First-principles data

DFT-r2SCAN run on IrRu5 [R32] (remark: without LO-TO splitting) finished: top zone-centre optical mode = 255 1/cm
PET-OMAD-S (machine-learned potential) run on α-LiFeO2-type lithium indium oxide, +2% equibiaxial strain in (001) finished: strain energy = 5.855 meV/atom, average in-plane normal stress (+ tensile, − compressive) = 4.034 GPa
DFT-PBEsol run on La4P3Se [Pm-3m] finished: polycrystalline P-wave velocity = 5.023 km/s, transverse acoustic velocity vT in polycrystalline form = 2.867 km/s, θD^el = 317.1 K
DFT-r2SCAN run on Sn2NiAg [P-3m1] finished: formation enthalpy = -0.06 eV per atom
DFT-PBEsol run on cubic boron arsenide, [110] axis strained uniaxially by -2.25% (remark: without LO-TO splitting) finished: top zone-centre optical mode = 712 1/cm; vs experiment: unstrained BAs (zinc blende, F-43m): highest zone-centre phonon = 697.7 cm⁻¹ (single crystal, Raman spectroscopy)
DFT-PBEsol run on NaInSe2 [R-3m] (remark: without LO-TO splitting) finished: top zone-centre optical mode = 201 1/cm
optB88-vdW run on Be [P63/mmc], +2.4% uniaxial strain along [0001] finished: atomic volume = 8.1 Å³/atom; vs experiment: unstrained Be (P63/mmc): volume = 8.11 Å³/atom (diffraction)
EAM (force field) run on PtAg3 [Pmmm] finished: bulk modulus = 135 GPa
GW (G0W0 from PBE) run on zinc-blende boron phosphide, under an applied pressure of 5 GPa finished: theoretical Eg^dir = 4.328 eV; vs experiment: BP (F-43m): smallest direct gap = 4.25 eV (film, photo- and electroreflectance)
TASK run on Cd2SrP2 [P-3m1] finished: theoretical Eg^dir = 1.817 eV; vs experiment: band gap = 1.29 eV (a direct gap, at 298 K, by photoluminescence, on a powder)
DFT-PBE run on zinc telluride, [111] axis strained uniaxially by +1% finished: directionally averaged hole effective mass (harmonic mean) = 0.194 m0; vs experiment: unstrained ZnTe (zinc blende, F-43m): hole mass = 0.6 m_e (single value)
DFT-PBEsol run on hcp Cd [P63/mmc], -1.5% biaxial strain in the (10-10) plane (remark: doubtful) finished: longest Cd bond length in the first coordination shell = 3.214 Å
EAM (force field) run on ordered W0.875Mo0.125 [Pm-3] finished: atomic volume = 16.6 Å³/atom
PET-OMat-S+D3(BJ) (machine-learned potential) run on Al2InSb3 [I-4m2] finished: atomic volume = 30.9 Å³/atom
DFT-PBEsol run on ordered Cd0.25Hg0.75Se [P-43m] finished: bulk modulus = 52 GPa
DFT-PBEsol run on ordered Ga0.5Al0.5N [R-3m] finished: atomic volume = 8.8 Å³/atom
DFT (LDA) run on NaCl-type scandium antimonide, under an applied pressure of 4.5 GPa finished: theoretical Eg = 0.00 eV
PW91 run on TiNbN2 [P4/nmm] finished: near-Fermi-level density of states (DOS, window half-width ≈ 0.2 eV) = 0.444 states/eV per atom
DFT-PBEsol run on BiFeV [F-43m] finished: lowest Γ-point phonon frequency excluding acoustic modes (imaginary reported as negative) = 193.2 1/cm, optical anisotropy Δn (ne − no) = 0.000
DFT-PBEsol run on silver subfluoride (Ag2F) [P-3m1] finished: near-Fermi-level density of states (DOS, window half-width ≈ 0.2 eV) = 0.123 states/eV per atom, directionally averaged bare plasma frequency = 4.711 eV, basal-plane Drude plasma energy ħω_p = 5.461 eV, intraband plasma energy for polarisation parallel to the c axis = 2.631 eV, ρ × λ (directional average) = 22.68 10⁻¹⁶ Ω m², (ρλ)_ab = 16.95 10⁻¹⁶ Ω m²
DFT-PBE run on AgRu3 [P4/mmm] finished: atomic volume = 14.8 Å³/atom
WC run on PbCa3 [Pm-3m] (remark: doubtful: it includes the strain energy of another functional's geometry) finished: ΔE_mix vs. Fm-3m Ca and Fm-3m Pb = -436.1 meV/atom
PET-OMAD-S (machine-learned potential) run on titanium nitride, [111] axis strained uniaxially by +1.6% finished: lowest Γ-point phonon frequency excluding acoustic modes (imaginary reported as negative) = 522.2 1/cm
LAK run on MgZnTe2 [P-4m2], -3% biaxial strain in the (001) plane finished: atomic volume = 31.5 Å³/atom
DFT-PBEsol run on HfSiC2 [P-4m2] finished: GH = 37.85 GPa, aggregate Young's modulus Y (VRH) = 106.0 GPa, elastic modulus C11 = 322.9 GPa, elastic modulus C12 = 65.22 GPa, elastic modulus C13 = 131.1 GPa, elastic modulus C33 = 282.6 GPa
rSCAN run on AlBNP [P3m1], [11-20] axis strained uniaxially by +0.5% finished: electron band mass = 0.42 m0
DFT-r2SCAN run on NbVCN [Pmm2] finished: near-Fermi-level density of states (DOS, window half-width ≈ 0.2 eV) = 0.682 states/eV per atom, mean carrier speed at the Fermi energy = 2.765 10⁵ m/s, directionally averaged bare plasma frequency = 4.199 eV, ρ × λ (directional average) = 9.281 10⁻¹⁶ Ω m²
DFT-PBEsol run on hieratite (potassium hexafluorosilicate) finished: lowest Γ-point phonon frequency excluding acoustic modes (imaginary reported as negative) = 45.63 1/cm
DFT-PBEsol run on AlBNAs [R3m], +2.4% equibiaxial strain in (10-10) finished: strain energy = 15.25 meV/atom, average in-plane normal stress (+ tensile, − compressive) = 7.939 GPa
DFT-PBEsol run on antifluorite Na2Se [Fm-3m] finished: lowest Γ-point phonon frequency excluding acoustic modes (imaginary reported as negative) = 158.5 1/cm, average ε∞ = 3.969, Tr(κL)/3 at 300 K = 4.256 W m⁻¹ K⁻¹, isotopically pure lattice thermal conductivity κ_pure at 300 K, averaged over x, y and z = 4.302 W m⁻¹ K⁻¹, orientationally averaged refractive index in the long-wavelength limit = 1.992, optical anisotropy Δn (ne − no) = 0.000
DFT-PBE run on Mo2TiNb [Cmmm], constrained to the NbWMo2 lattice finished: near-Fermi-level density of states (DOS, window half-width ≈ 0.2 eV) = 1.124 states/eV per atom, mean carrier speed at the Fermi energy = 3.765 10⁵ m/s
PET-MAD-S 1.6 (machine-learned potential) run on NaAs3 [R-3m] finished: formation enthalpy = 0.30 eV per atom